rhombohedral Ca2PtNi3 (space group R-3m); r2SCAN; calculated bandgap energy 0.00 eV
tetragonal LuZrTi2P2 (space group I4mm), under biaxial strain of -0.75% in the (001) plane; r2SCAN; cell length a 3.717 Å; lattice parameter c 14.67 Å; density ρ 6.943 g cm⁻³; nearest-neighbor distance averaged over all atoms 2.662 Å; shortest Ti nearest-neighbour distance 2.619 Å; longest Ti bond length in the first coordination shell 2.642 Å
orthorhombic ordered MoSi0.5Ge0.5 (space group Cmmm); PBEsol (remark: without LO-TO splitting); top zone-centre optical mode 403 1/cm
cubic ScHfW4 (space group F-43m); mBEEF; electronic density of states near the Fermi level (within about 0.2 eV) 0.633 states/eV per atom
orthorhombic ordered LuScS2Br1.5Cl0.5 (space group Fmm2); r2SCAN (remark: doubtful: it includes the strain energy of another functional's geometry); formation energy -2.26 eV/atom
monoclinic K2SnCl2I4 (space group C2/m); GW (G0W0@PBEsol); calculated bandgap energy 2.27 eV
LaIrAl3 (space group I4mm); r2SCAN; average volume per atom 20.2 Å^3/atom
TaAs2 (space group P-1); r2SCAN; cell length a 3.419 Å; b-axis lattice constant 4.987 Å; lattice parameter c 7.033 Å; density ρ 10.13 g cm⁻³; nearest-neighbor distance averaged over all atoms 2.603 Å; mean As–neighbor distance (5 nearest neighbors) 2.693 Å; vs experiment: TaAs2 (NbAs2 type, C2/m): density = 10.34 g/cm³ (X-ray density, X-ray diffraction)
herzenbergite (tin monosulfide), under biaxial strain of -0.75% in the (001) plane; PBEsol (remark: doubtful: it relaxed to a cell whose proportions differ from the given one's by over 8%); average volume per atom 23.2 Å^3/atom; vs experiment: unstrained SnS (Pnma): volume = 24.19 Å³/atom (diffraction)
trigonal Ga4Al2As3P3 (space group P3m1); PET-OMAD-S (machine-learned potential); average volume per atom 21.5 Å^3/atom
monoclinic Pb2Sn2HgS5 (space group Cm); HSE06; calculated direct band gap 1.033 eV
orthorhombic ordered Cd0.25Hg0.75Se0.5Te0.5 (space group Cmm2); LDA; formation energy -0.19 eV/atom
monoclinic ordered ScCuSTe0.5Se0.5 (space group Cm); PBEsol; CBM effective mass 1.28 m_0
BeHgS2 (space group I-42d); TPSS; harmonic average of the effective mass of holes over crystal directions 0.516 m_0
tetragonal ordered AlP0.4As0.6 (space group I-4m2), 6 GPa; r²SCAN+D4; calculated direct band gap 1.777 eV
trigonal Pt3Li2 (space group P-3m1), at the lattice parameters of Pt3Ag2; HSE06; electronic density of states near the Fermi level (within about 0.2 eV) 0.265 states/eV per atom